DFT results

PET-OMat-S (machine-learned potential) gives LuInGa2O6 (space group P-3m1, No. 164) ((0001) plane strained biaxially by -3%) a cell volume per atom of 12 Å³ per atom.

DFT (PBE) gives VCr2AlO6 (space group R3, No. 146) ((0001) plane strained biaxially by +1%) (remark: not the ground state) a cell volume per atom of 10 Å³ per atom.

DFT (PBEsol) gives fcc Ag a cell volume per atom of 17 Å³ per atom. Measurements on it find a volume of 17.05 Å³/atom (293 K, diffraction).

PET-OMat-S (machine-learned potential) predicts that alpha-Y has a cell volume per atom of 33 Å³ per atom. In the lab, it shows a volume of 33.18 Å³/atom (diffraction).

DFT (PBE) predicts that TiVO4 (space group Pc, No. 7) has a cell volume per atom of 10 Å³ per atom.

r²SCAN+D3(BJ) predicts that HfPtSe4 (space group C2/m, No. 12) ((100) plane strained biaxially by -2.4%) has a cell volume per atom of 23 Å³ per atom.

DFT (PBE) predicts that Ti2Mo2CN (space group I-4m2) (+1.2% biaxial strain in the (100) plane) has a cell volume per atom of 13 Å³ per atom.

PET-MAD-S 1.6 (machine-learned potential) gives Mg2TiSnO6 (space group R3) (-1.2% biaxial strain in the (10-10) plane) a cell volume per atom of 11 Å³ per atom.

DFT-LDA gives Sn2GeSiO8 (space group Cmm2) a cell volume per atom of 10 Å³ per atom.

PBE+D3(BJ) predicts that Sn4TiS2Se8 (space group P-3m1, No. 164) (pressure: 6 GPa) has a cell volume per atom of 21 Å³ per atom.

DFT (PBEsol) predicts that A15 Nb3Pt has a cell volume per atom of 17 Å³ per atom. When Nb3Pt (Pm-3n) is measured, the volume is 17.13 Å³/atom (diffraction).

rigid-ion Morse (force field) predicts that ordered Ba0.5Sr0.5ZrO3 (space group Cmcm, No. 63) has a cell volume per atom of 15 Å³ per atom.

DFT (PBEsol) predicts that cubic LaTiO3 has a cell volume per atom of 12 Å³ per atom. Experiment gives LaTiO3 (Pm-3m) a volume of 12.05 Å³/atom (diffraction).

DFT (PBEsol) gives ordered AlTe0.5Se0.25S0.25 (space group Cm, No. 8) a cell volume per atom of 24 Å³ per atom.

SCAN gives cubic LaAlO3 (space group Pm-3m) (+3% biaxial strain in the (110) plane) a cell volume per atom of 11 Å³ per atom. In experiments on unstrained LaAlO3 (Pm-3m), the volume is 11.11 Å³/atom (diffraction).

PET-OMat-S (machine-learned potential) gives CdZn5S5Se (space group P3m1, No. 156) ((10-10) plane strained biaxially by +1.6%) a cell volume per atom of 22 Å³ per atom.